[r²SCAN+rVV10] triclinic CrNbRuSe₆ (space group P1): volume = 21.0 Å³/atom
[r²SCAN] Nb3VN4 (space group P63/mmc): density = 7.64 g/cm³, cohesive energy = 6.69 eV/atom, states at Fermi level = 0.073 per eV per atom
[r²SCAN] orthorhombic B₆As (boron subarsenide) (space group Cmcm): volume = 9.3 Å³/atom
[AFQMC on cohesion (against r²SCAN+rVV10)] Cs2HgS2 (space group C2/m): correction by AFQMC to the cohesive energy = -0.09 eV per atom
[r²SCAN] TiFeRu2 (space group Fm-3m): formation energy = -0.38 eV/atom
[r²SCAN+rVV10] monoclinic CuNiCoSnS₄ (space group P2₁/c): calculated band gap = 0.00 eV
[r²SCAN+U] monoclinic CaMn₈O₁₆ (space group Pc): volume = 10.8 Å³/atom
[r²SCAN+U] orthorhombic NiFe₂SiO₆ (space group Cmme): volume = 10.3 Å³/atom
[r²SCAN] monoclinic Al₂N (space group Pc): magnetic moment = 0.00 μB/atom
[r²SCAN+rVV10] InOF (space group P21/m): volume = 12.5 Å³/atom [experimental value: InOF (Fddd): volume = 12.48 Å³/atom (diffraction)]
[r²SCAN] monoclinic ordered MnSn₀.₅Ge₀.₅ (space group P2₁/m): formation energy = -0.09 eV/atom
[r²SCAN+U+rVV10] trigonal NiMn₂O₆ (space group P3̄1m): magnetic moment = 0.67 μB/atom
[GW (G0W0 from HSE06)] hexagonal RbMo₃Se₃ (space group P6₃/m), start: HSE06: calculated band gap = 0.50 eV
[r²SCAN+rVV10] cubic CoRhBi (space group F4̄3m): bulk modulus = 123 GPa
[r²SCAN] rhombohedral TaCO₄ (space group R3̄): density = 4.74 g/cm³, energy above competing phases = 40 meV/atom, cohesive energy = 6.76 eV/atom
[G0W0 from HSE06] Cs4TeS5 (space group P21/m), start: HSE06: least direct gap by G0W0 from HSE06 = 3.69 eV, excess of the least direct gap over the band gap by G0W0 from HSE06 = 0.00 eV